Calculations on HfNbGe$_2$ (space group Imm2) with r2SCAN+SOC yield a volume of 19.3 Å³/atom.
Calculations on Cu$_2$CdSnSe$_3$Te (space group Cm) (biaxially strained by -1% in the (010) plane) with PET-OMAD-S+D3(BJ) (machine-learned potential) yield a volume of 24.1 Å³/atom.
Calculations on ReNiB$_2$ (space group Amm2) with HSEsol yield a volume of 8.8 Å³/atom.
Calculations on Hg2SiGeP4 (space group I-4) with PBEsol yield a volume of 21.5 Å³/atom.
With optB88-vdW, we obtain for CaAuZn$_2$Pb (space group I4mm) a volume of 22.9 Å³/atom.
With HSE06, we obtain for Mo$_4$InC$_2$As (space group P-6m2) a volume of 13.8 Å³/atom.
Calculations on InGaSe$_3$ (space group P6$_3$/mmc) with PBEsol yield a volume of 24.6 Å³/atom.
Calculations on CoNi2 (space group I4/mmm) (-0.5% biaxial strain in the (001) plane) with SevenNet-0 (machine-learned potential) yield a volume of 10.8 Å³/atom.
Calculations on Re5Ga (space group Cmmm) (+1.5% biaxial strain in the (100) plane) with PBEsol yield a volume of 14.7 Å³/atom.
Calculations on Ag$_3$NbSeTe$_3$ (space group R3m) with PBEsol yield a volume of 30.3 Å³/atom.
With PBEsol, we obtain for Zr$_2$Ge$_2$TeSe (space group P4mm) a volume of 20.0 Å³/atom.
With LDA, we obtain for Sn$_2$Zn$_2$SSe$_3$ (space group R3m) a volume of 25.9 Å³/atom.
With PET-OMat-S (machine-learned potential), we obtain for Tl$_2$ZrCl$_4$IBr (space group Cm) (biaxially strained by +1.5% in the (001) plane) a volume of 35.7 Å³/atom.
Calculations on ordered Ga$_{0.2}$Al$_{0.8}$As (space group I-4m2) with LDA yield a volume of 22.4 Å³/atom.
Calculations on PdSe$_2$ (palladium diselenide) (space group Pa-3) (biaxially strained by +0.75% in the (001) plane) with OFR2 yield a volume of 19.8 Å³/atom. Experiment gives unstrained PdSe2 (Pbca) a volume of 21.20 Å³/atom (diffraction).
Calculations on SrInClBr$_2$ (space group P2$_1$/m) (biaxially strained by -1.2% in the (001) plane) with PBEsol yield a volume of 32.0 Å³/atom.